First-principles data

At the LDA level, MoTiN2 (P-6m2) shows a volume of 9.4 Å^3/atom.
According to GGA-PBE, periclase (magnesium oxide) has a volume of 9.8 Å^3/atom. Experiment gives it a volume of 9.34 Å³/atom (296 K, diffraction).
At the PBE+D3 level, wurtzite zinc oxide (P6₃mc) (at 8 GPa) shows a volume of 11.7 Å^3/atom. Experimentally, ZnO (P63mc) at ambient pressure has a volume of 11.80 Å³/atom (diffraction).
According to Stillinger-Weber (force field), cubic zinc sulfide (at 2.5 GPa) has a volume of 19.2 Å^3/atom. When ZnS (F-43m) at ambient pressure is measured, the volume is 20.51 Å³/atom (diffraction).
According to PET-OMAD-S (machine-learned potential), MoSiC₂ (R3m) has a volume of 11.4 Å^3/atom.
At the non-SCC DFTB (tight binding) level, BN (F-43m) (at 2 GPa) shows a volume of 6.3 Å^3/atom. Measurements on BN (F-43m) at ambient pressure find a volume of 5.91 Å³/atom (diffraction).
According to CHGNet 0.3.0 (machine-learned potential), rutile SnO2 (P42/mnm) (-3% biaxial strain in the (001) plane) has a volume of 12.2 Å^3/atom. In experiments on unstrained SnO2 (P42/mnm), the volume is 11.91 Å³/atom (diffraction).
At the GGA-PBE level, ordered Cs₀.₇₅K₀.₂₅Cl (Pm3̄m) shows a volume of 41.7 Å^3/atom.
At the r²SCAN level, NbVC (P3m1) shows a volume of 12.5 Å^3/atom.
At the rSCAN level, TlSbTe2 (R-3m) shows a volume of 34.3 Å^3/atom. As measured, it has a volume of 32.93 Å³/atom (diffraction).
At the optB88-vdW level, MoTiTa (P3m1) shows a volume of 16.8 Å^3/atom.
At the PBE+D3 level, lithium fluoride (LiF) (Fm3̄m) (at 3 GPa) shows a volume of 7.8 Å^3/atom. Measurements on LiF (Fm-3m) at ambient pressure find a volume of 8.17 Å³/atom (diffraction).
According to PET-OMat-S (machine-learned potential), yttrium fluorosulfide (YSF) (R3̄m) has a volume of 19.8 Å^3/atom. Experimentally, YSF (P63/mmc) has a volume of 19.88 Å³/atom (diffraction).
At the GGA-PBE level, Na2O (Fm-3m) shows a volume of 14.6 Å^3/atom. As measured, it has a volume of 14.25 Å³/atom (diffraction).
According to r²SCAN, TiNbCN (P3m1) has a volume of 10.7 Å^3/atom.
At the GGA-PBEsol level, AlB2-type titanium diboride shows a volume of 8.4 Å^3/atom. When TiB2 (P6/mmm) is measured, the volume is 8.59 Å³/atom (diffraction).
At the SevenNet-0 (machine-learned potential) level, VWC₂ (P6̄m2) shows a volume of 9.9 Å^3/atom.
According to PET-MAD-S 1.6 (machine-learned potential), MoNb (Cmme) has a volume of 16.9 Å^3/atom.
According to GFN1-xTB (tight binding), zincblende indium phosphide has a volume of 26.7 Å^3/atom. In experiments on it, the volume is 25.41 Å³/atom (diffraction).
According to PET-OMAD-S (machine-learned potential), wurtzite cadmium telluride (P6₃mc) has a volume of 34.3 Å^3/atom. When CdTe (F-43m) is measured, the volume is 34.01 Å³/atom (diffraction).
According to GGA-PBEsol, half-Heusler hafnium nickel tin (F4̄3m) has a volume of 18.3 Å^3/atom. In the lab, HfNiSn (F-43m) shows a volume of 18.77 Å³/atom (diffraction).
At the LDA level, ZrSiC₂ (R3m) (at 20 GPa) shows a volume of 11.7 Å^3/atom.
At the GGA-PBEsol level, MgCa₃S₄ (Pm3̄m) shows a volume of 21.3 Å^3/atom.
At the revPBE+D3 level, fluorite-type strontium chloride shows a volume of 29.4 Å^3/atom. Measurements on it find a volume of 28.30 Å³/atom (diffraction).